DFT results

formula	symmetry	case	functional	volume [Å³ per atom]	experiment
tetragonal Ag6CaGe2	P4/mmm	(001) in-plane biaxial strain of +1%	r2SCAN	19.2	-
tetragonal Cd2RbCsSbAs	P4mm	-	PET-OMAD-S (machine-learned potential)	31.9	-
trigonal Hf3VS7Se	P3m1	-	rVV10	22.0	-
monoclinic C22H12S2	P2_1	under 2 GPa	r2SCAN+D3(BJ)	9.2	C22H12S2 (P21) at ambient pressure: volume 10.66 Å³/atom (293 K, diffraction)
monoclinic CuBSSe	Cc	under 4 GPa	HSE06	14.9	-
tetragonal In2Co2Ir2ZrHf	P-4m2	(001) in-plane biaxial strain of -0.8%	SevenNet-0 (machine-learned potential)	16.6	-
cubic Bi4PbCd3Cu4	P-43m	-	r2SCAN	23.4	-
cubic GaIr2Sc	Fm-3m	-	PBEsol	14.8	-
cubic SnAuNi2	F-43m	-	PET-OMat-S (machine-learned potential)	15.2	-
tetragonal Al2NiRu2	I4mm	ε_[001] = -1.2%, uniaxial	PBEsol	12.7	-
orthorhombic Co3MoW2	Pmm2	-	r2SCAN	13.0	-
trigonal ZnHgSi2O6	P3m1	-	OFR2	10.5	-
Cu	-	ε_[001] = +1.5%, uniaxial	PBEsol	11.5	unstrained Cu (Fm-3m): volume 11.81 Å³/atom (diffraction)
monoclinic Cd3Sn2STe4	C2/m	-	PBEsol	27.1	-
monoclinic C2H4Sb4	Cc	under 1.5 GPa	rVV10	17.4	-
cubic Sn2Sc2O7	Fd-3m	-	rigid-ion Morse (force field)	12.2	-
tetragonal LaSb2	P4/nmm	-	PET-OMat-S (machine-learned potential)	30.6	-
orthorhombic Al2B5N4P3	Imm2	-	PET-OMAD-S (machine-learned potential)	9.6	-
monoclinic C3H3ClN2O3	P2_1/m	-	r2SCAN+rVV10	10.9	-
BaCoO2	Cmme	-	rigid-ion Morse (force field)	15.2	BaCoO2 (P3121): volume 16.62 Å³/atom (diffraction)
wurtzstannite SnZnCu2S4	-	-	HSE06	20.2	SnZnCu2S4 (I-4): volume 20.02 Å³/atom (293 K, diffraction)
Fe5Si	P-3m1	-	MACE-MPA-0 (machine-learned potential)	11.4	-
orthorhombic In3Sr7O2	Cmmm	ε_[100] = -1%, uniaxial	PBEsol	27.6	-
monoclinic CoPd2HfSi4	Pm	-	PBEsol	14.3	-